First-principles data

Sr-Ag compound Sr₂Ag (Pnnm, no. 58) / DFT-r2SCAN / lowest optical phonon at the zone centre (negative if imaginary): 40.60 cm⁻¹
zirconium vanadium carbide (ZrV₂C) (Cmcm, no. 63), on the lattice of NbV2C / DFT-PBEsol / electron-phonon coupling constant λ: 0.351 / electrons' mean free path at 300 K: 4.644 nm
zinc-blende GaN, +1% biaxial strain in the (110) plane / optB88-vdW / volume: 11.9 Å³ per atom [experimental value: unstrained GaN (P63mc): volume 11.52 Å³/atom (diffraction)]
CdCN₂ (I4̄m2, no. 119) / DFT (LDA) / volume: 15.7 Å³ per atom [experimental value: CdCN2 (R-3m): volume 13.10 Å³/atom (diffraction)]
molybdenum carbide (Mo₂C) (Pnnm, no. 58), on the lattice of Nb2C / DFT-HSE06 / density of states within about 0.2 eV of the Fermi level: 0.507 states/eV per atom
cobalt tin fluoride (CoSnF₆) (R3̄, no. 148) / DFT-PBEsol / volume: 13.6 Å³ per atom [experimental value: volume 13.65 Å³/atom (diffraction)]
Ta-Mn-Co-Al compound TaMnCoAl (F4̄3m, no. 216), at 4.5 GPa / DFT-PBEsol (remark: without LO-TO splitting) / top optical phonon: 349 cm⁻¹
CGe₄Si (P3m1, no. 156) / DFT-HSE06 / density of states within about 0.2 eV of the Fermi level: 0.054 states/eV per atom
HfS (I41md), on the lattice of TiS / MS1 (remark: doubtful: the gap is so narrow that the bands may be crossed or inverted) / calculated smallest direct gap: 0.113 eV
CaMgLuWO₆ (Cm, no. 8) / DFT-HSE06 / energy of formation: -2.69 eV per atom
AgNCO (P2₁/m, no. 11) / DFT (LDA) / calculated band gap: 3.09 eV
KNa3O2 (P-4m2) / DFT (LDA) / calculated band gap: 1.67 eV